First-principles data

zinc-blende ZnS (F-43m), +0.5% uniaxial strain along [111]; PBE+D3(BJ); volume: 19.5 Å³/atom; vs measured: unstrained ZnS (F-43m): volume 19.78 Å³/atom (diffraction)